LDA gives MnAl [Pm-3m] a volume of 12.0 Å³ per atom.
PET-MAD-S 1.6 (machine-learned potential) gives In2AlGaP2Sb2 [Cm] (biaxial ε∥ = -0.8%, (010) plane) a volume of 26.8 Å³ per atom.
GGA-PBEsol predicts that ZnPbSnSe3 [P3m1] has a volume of 24.2 Å³ per atom.
HSE predicts that Hf5CN4 [I4/m] (6 GPa) has a volume of 11.5 Å³ per atom.
r²SCAN gives PbHg3ZnTe5 [R3m] a volume of 36.2 Å³ per atom.
GGA-PBEsol gives RbK2TeH [P4/mmm] a volume of 31.1 Å³ per atom.
PET-MAD-S 1.6 (machine-learned potential) gives AlTlP2 [I-42d] a volume of 23.7 Å³ per atom.
HSE gives K2Li4AsSb [Pmm2] a volume of 25.4 Å³ per atom.
r²SCAN gives RbMgTlF4 [I4mm] (biaxial ε∥ = -2.4%, (001) plane) a volume of 15.9 Å³ per atom.
AM05 gives Ti2InN MAX phase a volume of 14.1 Å³ per atom.
r2SCAN+rVV10 gives Sc3RuLiAg [I4/mmm] a volume of 18.6 Å³ per atom.
GGA-PBEsol predicts that Zn4AlGa3O10 [Fmm2] has a volume of 10.5 Å³ per atom.
r²SCAN predicts that CuPtCd4 [P4/mmm] has a volume of 20.9 Å³ per atom.
LDA gives HfCu3S4 [P-43m] a volume of 19.4 Å³ per atom.
r2SCAN+SOC predicts that ZrNbGa2Sb2 [P4mm] has a volume of 20.5 Å³ per atom.
PET-MAD-S 1.6 (machine-learned potential) gives LaIrAl6 [P4/mmm] a volume of 19.3 Å³ per atom.
MS-B86bl gives MgLa2InN [P4/mmm] a volume of 24.0 Å³ per atom.
r²SCAN predicts that Cu2FeI4 [I-42m] has a volume of 31.6 Å³ per atom.
HSE predicts that BaMgS2 [Pmmn] has a volume of 25.4 Å³ per atom.
SevenNet-l3i5 (machine-learned potential) gives MgRuO4F [C2/m] a volume of 16.5 Å³ per atom.
PET-MAD-S 1.6 (machine-learned potential) gives K4SeSO6 [P3m1] (biaxial ε∥ = -3%, (0001) plane) a volume of 17.8 Å³ per atom.
r²SCAN predicts that CsNa2Bi [Pmmn] (-0.5% [010] uniaxial strain) has a volume of 41.2 Å³ per atom.
r²SCAN predicts that Ru2PdPtO8 [Immm] has a volume of 10.6 Å³ per atom.
OFR2 predicts that Pt [Fm-3m] (+3% uniaxial strain along [001]) has a volume of 15.2 Å³ per atom. Measurements on unstrained Pt (Fm-3m) find a volume of 15.09 Å³/atom (diffraction).